{"compound": "Cd2 Cs4 Ge1 Si1 Te8", "space_group": "P-42m", "method": "r2SCAN+rVV10", "magnetic moment [μB/atom]": 0.00}
{"compound": "Al4 Fe1 Mn1 N6", "space_group": "R3m", "method": "r2SCAN, from the optical spectrum", "ωp,intra [eV]": 1.27}
{"compound": "HgGa2Se2", "space_group": "R-3m", "method": "r2SCAN+rVV10", "mean atomic volume [Å³ per atom]": 26.4}
{"compound": "Cu3 Te4 V1", "space_group": "I-4c2", "method": "r²SCAN", "mean atomic volume [Å³ per atom]": 25.9}
{"compound": "Ni20 P6 Ti3", "space_group": "Fm-3m", "method": "r²SCAN", "mean atomic volume [Å³ per atom]": 11.3}
{"compound": "B1 Ni2", "space_group": "Fm-3m", "system": "(110) slab, no spin", "method": "r²SCAN", "γ_surf [J m⁻²]": 2.32}
{"compound": "Cu2 Li1 Pd2", "space_group": "R-3m", "method": "r²SCAN", "ρ [g/cm3]": 9.00, "total DOS at the Fermi energy [per eV per atom]": 0.25}
{"compound": "2H-WTe2", "space_group": "P63/mmc", "method": "G0W0 from r2SCAN", "G0W0 Fermi surface complexity factor for electrons": 6.9, "G0W0 electron effective mass along the lightest direction [m_e]": 0.38, "assured electron complexity factor (G0W0)": 5.6, "assured G0W0 electron DOS effective mass [m_e]": 1.67}
{"compound": "B2 O3", "space_group": "P2_12_12_1", "expt.": "B2 O3 (P3121): volume 9.05 Å³/atom (diffraction)", "method": "HSE06+D3", "mean atomic volume [Å³ per atom]": 12.5}
{"compound": "H4 Ni1 Sr2", "space_group": "Pnma", "method": "Meep, on r2SCAN with the gap of HSE06", "polarization extinction ratio (PER) of the wire grid at 193 nm [dB]": 17.4, "pass-axis transmittance of the wire grid at 193 nm [%]": 40}
{"compound": "Cu3 S2 Se2", "space_group": "I2_13", "system": "(110) slab", "method": "r²SCAN", "γ_surf [J m⁻²]": 0.10}
{"compound": "half-Heusler YPtSb", "system": "temperature: 900, bands: hse06, carriers: holes, doping: 19", "method": "r2SCAN's bands fitted to HSE06's (with spin-orbit coupling)", "bandgap of the input band structure (HSE06 with SOC) [eV]": 0.58}
{"compound": "V(O2)F3", "space_group": "Cmcm", "method": "BSE on r2SCAN", "O K-edge XLD [Mb]": 11.72, "redshift of the first oxygen K-edge peak from the conduction band onset by the Bethe-Salpeter equation [eV]": 3.4}
{"compound": "La1 O6 Y3", "space_group": "Ia-3", "method": "HSE", "formation energy [eV/atom]": -3.65}
{"compound": "O11 Sc2 Si4", "space_group": "C2", "method": "r2SCAN, of the electrons alone, at long wavelengths", "birefringence Δn": 0.058, "optical index n": 1.758}
{"compound": "KNaMg2F6", "space_group": "Fm-3m", "method": "r2SCAN+rVV10", "compression modulus [GPa]": 82}